{"compound": "(001)-oriented W2Mo surface", "space_group": "I4/mmm", "system": "14.2 Å thick layer", "method": "PW91", "theoretical band-gap energy [eV]": 0.00}
{"compound": "In2TeSe", "space_group": "R3m", "method": "PBE+D4", "remark": "doubtful: the gap is so narrow that the bands may be crossed or inverted", "theoretical band-gap energy [eV]": 0.07}
{"compound": "HfSi", "space_group": "P63/mmc", "system": "(10-10) surface, 12.8 Å film", "method": "PBEsol", "theoretical band-gap energy [eV]": 0.00}
{"compound": "(110)-oriented Pt surface", "space_group": "Fm-3m", "system": "5.6 Å thick layer", "method": "PBE", "theoretical band-gap energy [eV]": 0.00, "measured": "bulk Pt (Fm-3m): band gap 0 eV (a metal, no gap)"}
{"compound": "MnZnCl4", "space_group": "C2/m", "method": "B3LYP", "theoretical band-gap energy [eV]": 4.43}
{"compound": "theta-Al2O3", "method": "TPSS", "theoretical band-gap energy [eV]": 4.43, "measured": "band gap 7.4 eV (θ)"}
{"compound": "(11-20)-oriented RuNiGe4 surface", "space_group": "R-3m", "system": "6.1 Å thick layer", "method": "PBEsol", "theoretical band-gap energy [eV]": 0.00}
{"compound": "SnSb", "system": "(001) film, about 9 Å thick, with Ga for the outermost Sn", "method": "PBEsol", "theoretical band-gap energy [eV]": 0.00}
{"compound": "(11-20)-oriented wurtzite CdS surface", "space_group": "P63mc", "system": "4.2 Å thick layer", "method": "PBE0@PBE", "theoretical band-gap energy [eV]": 3.98, "measured": "bulk CdS (P63mc): band gap 2.4 eV (295 K)"}
{"compound": "(110)-oriented Hf2Au surface", "space_group": "I4/mmm", "system": "9.1 Å thick layer", "method": "WC", "theoretical band-gap energy [eV]": 0.00}
{"compound": "BiSb3S3Te3", "space_group": "Cm", "method": "PBE+D3(BJ)", "theoretical band-gap energy [eV]": 0.39}
{"compound": "(010)-oriented HfWO4 surface", "space_group": "Pmmm", "system": "17.1 Å thick layer", "method": "PBE", "theoretical band-gap energy [eV]": 0.00}